DFT results

At the PBEsol level, HfZr3N4 (Pm-3m) shows a computed VBM–CBM gap of 0.0 eV.
At the HSE06@PBE level, w-BN (P63mc) (+1.5% uniaxial strain along [0001]) shows a computed VBM–CBM gap of 6.6 eV. In the lab, unstrained BN (phase not stated) shows a band gap of 6.4 eV (300 K, indirect).
According to LDA, ordered GaSe0.5S0.5 (P63mc, #186) has a computed VBM–CBM gap of 1.0 eV.
According to rVV10, CsLiCdF4 (P4/mmm) has a computed VBM–CBM gap of 2.8 eV.
At the PBEsol level, ZrSi4C5 (R3m, #160) shows a computed VBM–CBM gap of 0.7 eV.
At the PBE level, Cd5In3 (P3m1, #156) shows a computed VBM–CBM gap of 0.0 eV.
According to WC, B2 PtAl has a computed VBM–CBM gap of 0.0 eV. Measurements on PtAl (P213) find a band gap of 0 eV (a metal, no gap).
At the GW (G0W0@PBE) level, TaN (I41md) (+2% biaxial strain in the (001) plane) shows a computed VBM–CBM gap of 0.9 eV. In the lab, unstrained TaN (ε, hexagonal B35) shows a band gap of 0 eV (a metal, no gap).